How well do first-principles methods describe BaNd2Mo4O16 (C2/c)?

### Volume
| source | value | notes |
|---|---|---|
| DFT (r2SCAN) | 14.53 Å³/atom | calculated |
| expt. | 14.38 Å³/atom | diffraction |